First-principles data

* ClF6O2Sb (space group P2/c): r2SCAN+rVV10 volume per atom 14 Å³ per atom; vs experiment: volume = 14.86 Å³/atom (100 K, diffraction)